Computed values

triclinic CaGe$_{2}$O$_{5}$, Ta incorporated on the Ca sublattice (Ta$_{Ca}$), 1 of 4 replaced by hybrid DFT (HSE06) → energy of substitution 5.1 eV
CrZn$_{4}$ in I4/m, (110) face, slab thickness = 12.6 Å by hybrid DFT (HSE06) (remark: doubtful: it includes the strain energy of another functional's geometry) → surface formation energy 0.9 J/m2
Ba2CuP2O8 in C2/m by hybrid DFT (HSE06) (remark: not the ground state) → unit-cell edge length a 12.19 Å, length of lattice vector b 5.146 Å, length of lattice vector c 6.929 Å, density ρ 4.190 g/cm3, mean distance to the closest neighbouring atom 1.735 Å, angle between the a and c axes of the conventional cell 105.5 °; vs observed: a = 12.138, b = 5.123, c = 6.868 Å (monoclinic, powder X-ray diffraction, on the paper's own axes)
A15 Mo3Sn in Pm-3n, As substituting for Sn, 12.5% As by hybrid DFT (HSE06) → near-Fermi-level density of states (DOS, window half-width ≈ 0.4 eV) 0.443 states/eV per atom
MgScNb$_{2}$N$_{4}$ in P2/m, neutral Sc antisite on the Mg site (Sc$_{Mg}$), supercell of 32 atoms by DFT (r2SCAN) → mean radial displacement of the defect's first coordination shell (positive outward) 0.002 Å, largest host-atom relaxation distance 0.133 Å
InAuNiSn in P3m1, neutral native Sn interstitial (Sn$_{i}$), supercell of 36 atoms by DFT (r2SCAN) → largest host-atom relaxation distance 2.497 Å
Mg5AuZn2 in Fmmm, neutral Au interstitial, 32-atom cell by MS-PBEl → near-Fermi-level density of states (DOS, window half-width ≈ 0.4 eV) 0.309 states/eV per atom
β-Si$_{3}$N$_{4}$, Pb incorporated on the Si sublattice (Pb$_{Si}$), 8.33% Pb doping by hybrid DFT (HSE06) → computed largest energy gap near the Fermi level 4.113 eV, computed E$_{LUMO}$ − E$_{HOMO}$ 4.113 eV; vs observed: undoped Si3N4 (amorphous): band gap 5.0 eV (stoichiometric)
Pb5S2I6 in C2/m by HSE12s → computed E$_{g}$^dir 2.410 eV, directional harmonic mean hole mass ⟨1/m$_{h}$*⟩⁻¹ 0.715 m_0; vs observed: optical gap 2.0 eV (approximate value, reflection spectra)
cubic BAs, Au incorporated on the B sublattice (Au$_{B}$), 1 of 27 replaced by DFT (r2SCAN) → computed largest energy gap near the Fermi level 0.446 eV, computed E$_{LUMO}$ − E$_{HOMO}$ 0.000 eV; vs observed: undoped BAs (cubic (zinc blende), F-43m): band gap 1.82 eV (single crystal, 300 K, UV-visible absorption)
PtS$_{2}$Cl$_{2}$ in C2/m, atomically thin sheet, layer number N = 1 by DFT-LDA (remark: doubtful: it includes the strain energy of another functional's geometry) → formation enthalpy -0.6 eV per atom
LiInSi$_{2}$O$_{6}$ pyroxene, Pb incorporated on the In sublattice (Pb$_{In}$), 1 of 4 replaced by r²SCAN+rVV10 → net spin magnetization integrated over the cell 1 μ_B, highest spin moment of any atom 0.204 μ_B
Co$_{2}$Al$_{5}$ in P6$_{3}$/mmc, As incorporated on the Co sublattice (As$_{Co}$) (12-fold site), 1 of 8 replaced by hybrid DFT (HSE06) → near-Fermi-level density of states (DOS, window half-width ≈ 0.4 eV) 0.205 states/eV per atom
Hf$_{8}$Sn in I4/mmm, (100) face, slab thickness = 4.7 Å by DFT (PBEsol) → work function φ 3.6 eV
Ba2AgZn3Sb4 in C222, Pb substituting for Sb (site 1 of 3), 1 in 12 by DFT (PBEsol) → near-Fermi-level density of states (DOS, window half-width ≈ 0.4 eV) 0.255 states/eV per atom
Zr$_{2}$O in P4$_{2}$/mnm, (001) face, slab thickness = 4.9 Å by DFT (r2SCAN) → mean distance to the closest neighbouring atom 2.108 Å, film thickness (nucleus to nucleus) 3.152 Å, shortest interatomic contact 2.067 Å
Rh$_{2}$Ga$_{5}$ in C2/c, (001) face, slab thickness = 3.6 Å by DFT (r2SCAN) → work function φ 4.5 eV
Hf$_{3}$Zr$_{3}$NbN$_{7}$ in Cm, Cl incorporated on the N sublattice (Cl$_{N}$) (site 5 of 7), 1 of 21 replaced by DFT (r2SCAN) → unit-cell edge length a 5.607 Å, length of lattice vector b 3.237 Å, length of lattice vector c 18.53 Å, mean distance between the dopant and its 6 nearest neighbours 2.572 Å, relative variation of the volume per atom 2.552 %
LaNiSiN in P4/nmm, neutral Si antisite on the Ni site (Si$_{Ni}$), 32-atom supercell, referenced to the pure elements by hybrid DFT (HSE06) (remark: doubtful: it includes the strain energy of another functional's geometry) → E$_{f}$ 0.3 eV
Y3Ni2CuAl3 in P-62m by MACE-MPA-0 (machine-learned potential) → frequency of the lowest Γ-point optical mode (negative values denote imaginary frequencies) 97.55 cm-1
Sc6Ag5Cu in Immm, neutral Sc vacancy (next to 6 Ag, 2 Cu and 6 Sc), 24-atom cell, from the pure elements by DFT (PBEsol) → E$_{f}$ 1.5 eV
Cd$_{2}$Hg$_{2}$ZnS$_{5}$ in Cm, (010) face, slab thickness = 4.1 Å by hybrid DFT (HSE06) → computed electronic band gap 2.7 eV
HfZrSbAs in P$\bar{6}$m2 by rVV10 → near-Fermi-level density of states (DOS, window half-width ≈ 0.4 eV) 0.317 states/eV per atom
TiFeP in P$\bar{6}$2m, Se incorporated on the P sublattice (Se$_{P}$) (next to 3 Fe and 6 Ti), 1 of 9 replaced by DFT (PBEsol) → energy of substitution 1.5 eV